Ta$_7$Cu$_6$LuO$_{22}$ (No. 5), temperature: 300
functional: HSE06 hybrid DFT
lattice thermal conductivity along the most conductive direction at 300 K from the Boltzmann transport equation with HSE06: 1.38 W/m-K
isotropic average of κ$_l$ at 300 K in the absence of isotopic disorder (HSE06 Boltzmann transport calculation): 1.27 W/m-K
4ph share of the total scattering rate of heat-carrying phonons at 300 K (HSE06 phonon BTE): 14.9 %
MFP below which phonons contribute 50% of κ$_{lat}$ at 300 K (HSE06, BTE): 2.3 nm
BTE-calculated a-axis lattice thermal conductivity κ$_L$ at T = 300 K at the HSE06 level: 1.15 W/m-K
b-axis lattice thermal conductivity at 300 K (HSE06, phonon BTE): 1.38 W/m-K

Ba3Ag2Si2Te8 (I-42d), temperature: 300
functional: r2SCAN+rVV10
phonon thermal conductivity κ$_{ph}$ in the direction where it is highest, from the Boltzmann equation with r2SCAN at 300 K: 0.36 W/m-K
direction-averaged phonon thermal conductivity of the isotopically pure crystal at 300 K from the Boltzmann transport equation with r2SCAN: 0.37 W/m-K
four-phonon scattering fraction for heat-carrying modes at 300 K from the Boltzmann transport equation with r2SCAN: 12.5 %
r2SCAN BTE mean free path Λ$_{50}$ at 50% thermal conductivity accumulation at 300 K: 24.5 nm
κ$_L$ along a at 300 K (BTE, r2SCAN): 0.36 W/m-K
BTE-calculated b-direction phonon thermal conductivity κ$_{ph}$ at 300 K in r2SCAN: 0.36 W/m-K

BiYO$_3$ (No. 161)
functional: HSE06 with spin-orbit coupling
overall single-axis fraction of the CBM spin texture (HSE06): 97 %
valley splitting at the valence band maximum (HSE06): 0.000 meV
E$_g$^dir − E$_g$ (HSE06+SOC): 0.15 eV

AlVO4 (R-3)
functional: r2SCAN+rVV10
magnetic moment: 0.00 μB per atom

SnHfO$_4$ (No. 26)
functional: PBE0, of the electrons alone, at long wavelengths
optical birefringence: 0.240
refractive index: 1.891

Bi(IO3)(SO4) (P21/c), start: r²SCAN
functional: GW (G₀W₀@r2SCAN)
computed electronic band gap: 5.26 eV

AgGa2Si2As5 (Imm2), temperature: 300, grain: 50
functional: Boltzmann equation in PET-MAD, on a structure that the potential relaxed and DFT didn't
off-diagonal fraction κ$_{OD}$/κ$_L$ at 300 K (phonon Boltzmann transport, MLFF): 1.77 %
relative weight of the four-phonon channel in the scattering of phonons that carry heat, from MLIP-based Boltzmann transport at 300 K: 14.1 %
phonon mean free path at 50% cumulative lattice thermal conductivity at 300 K (BTE, machine-learning potential): 65.5 nm
a-axis lattice thermal conductivity at 300 K (BTE, machine-learned potential): 7.53 W/m-K
lattice contribution to the thermal conductivity along b at 300 K (Boltzmann transport, ML interatomic potential): 5.07 W/m-K
c-axis lattice thermal conductivity at 300 K from the Boltzmann transport equation with a machine-learned potential: 5.93 W/m-K

cadmium(II) telluride (No. 136)
functional: r2SCAN+rVV10
computed E$_g$ (direct): 1.31 eV
lab value: CdTe (F-43m): band gap 1.45 eV (298 K)

Sc$_5$Ge$_3$ (No. 193)
functional: phonons alone in r2SCAN, at 300 K
electron mean free path λ at 300 K (r2SCAN, with any SOC correction): 4.5 nm
intrinsic (phonon-limited) resistivity ρ at 300 K: 86.22 uOhm cm

simple cubic barium bismuth oxide
functional: r2SCAN meta-GGA
average volume per atom: 16.7 Å3/atom
lab value: BaBiO3 (C2/m): volume 16.42 Å³/atom (diffraction)

Cs2In2O3 (P213)
functional: r2SCAN, of the electrons alone, at long wavelengths
refractive index: 2.094
optical birefringence: 0.000

LiSiB$_6$ (No. 64)
functional: TASK
computed min. direct gap minus E$_g$ (TASK mGGA): 0.63 eV